First-principles data

Crystal, Symmetry, Case, Theory, Remark, Electron affinity [eV], observed
Ga3PAs2, "Imm2, no. 44", "(100) face, 4.0 Å film", DFT (PBEsol), -, 3.74, -
NaHFCl, R3m, "(11-20) surface, 8.1 Å film", PBE0@PBE, -, 1.66, -
PbSnO2, "P4mm, no. 99", "two-dimensional structure, 1 layer", rev-vdW-DF2, doubtful, 3.40, -
2H-WS2, P63/mmc, "sheet, 1 layer", PBE0@PBE, -, 3.21, "WS2 (R3m): electron affinity = 3.62 eV (film, 1 layer, inverse photoemission with UPS)"
MgZn2Te3, -, "(100) thin film, about 11 Å thick ({110} on the underlying cubic axes), with Se for the outermost Te", hybrid DFT (HSE06), -, 3.50, -
corundum-type In2O3, R-3c, "(0001) surface, 9.7 Å film", PBE0@PBE, -, 4.58, In2O3 (Ia-3): electron affinity = 4.5 eV
MgZnO2, R3m, "(11-20) surface, 8.1 Å film", PBE+D3(BJ), -, 3.65, -
β-Si3N4, -, "(0001) face, 4.4 Å film", DFT (r2SCAN), -, 4.39, Si3N4 (amorphous): electron affinity = 2.1 eV
ordered In0.5Al0.5N, "Pna21, no. 33", "(100) face, 8.6 Å film", HSE06@PBE, -, 4.03, -
CuPt-ordered InGaAs2, R3m, "(11-20) surface, 4.2 Å film", DFT (r2SCAN), -, 3.51, -
TiS2, "I-42d, no. 122", "(110) face, 7.6 Å film", DFT (PBE), -, 5.46, -
ordered InSe0.5S0.5, "P-3m1, no. 164", "two-dimensional structure, 2 layers", PBE+D3(BJ), -, 4.54, -